In experiments on Ta (Im-3m), the volume is 18.01 Å³/atom (diffraction). With LAK, we obtain for bcc Ta a volume of 19.0 Å³ per atom. Calculations on Na2ClBr (P4/mmm) with SCAN+rVV10 yield a volume of 23.3 Å³ per atom. Calculations on NbOClBr2 (C2) (-2.4% uniaxial strain along [100]) with HSE06+D3(BJ) yield a volume of 24.0 Å³ per atom. With PBEsol, we obtain for GaAl4N5 (Immm) (at 6 GPa) a volume of 8.3 Å³ per atom. With PET-OMat-S (machine-learned potential), we obtain for CrC (Fm-3m) a volume of 8.4 Å³ per atom. With vdW-DF-C09, we obtain for SrCa3O4 (Pm-3m) a volume of 14.5 Å³ per atom. With r²SCAN+rVV10, we obtain for Ni3Ag3Sn2 (P-6m2) a volume of 15.4 Å³ per atom. Calculations on TaWMo4 (Cmmm) with PET-OMat-S (machine-learned potential) yield a volume of 16.2 Å³ per atom. With LDA+U, we obtain for Ba3HfTi2O9 (P-3m1) a volume of 12.8 Å³ per atom. Calculations on Ag2POF5 (Imm2) with r²SCAN yield a volume of 15.9 Å³ per atom. With N12, we obtain for RbK2LaBr6 (R3) ((0001)-plane biaxial strain: -1%) a volume of 41.9 Å³ per atom. With mBEEF, we obtain for HfTiSi (I4/mmm) a volume of 16.8 Å³ per atom. As measured, ScIr (Pm-3m) has a volume of 16.48 Å³/atom (diffraction). With r²SCAN, we obtain for B2 ScIr (Pm-3m) a volume of 16.7 Å³ per atom. Calculations on Cd4S2SeTe (Cm) with MACE-MPA-0 (machine-learned potential) yield a volume of 29.7 Å³ per atom. With r²SCAN, we obtain for MgAg6Al (P4/mmm) a volume of 17.0 Å³ per atom. Calculations on K2Ca2BiAs (P4mm) ((001)-plane biaxial strain: +1.5%) with PBEsol yield a volume of 36.6 Å³ per atom.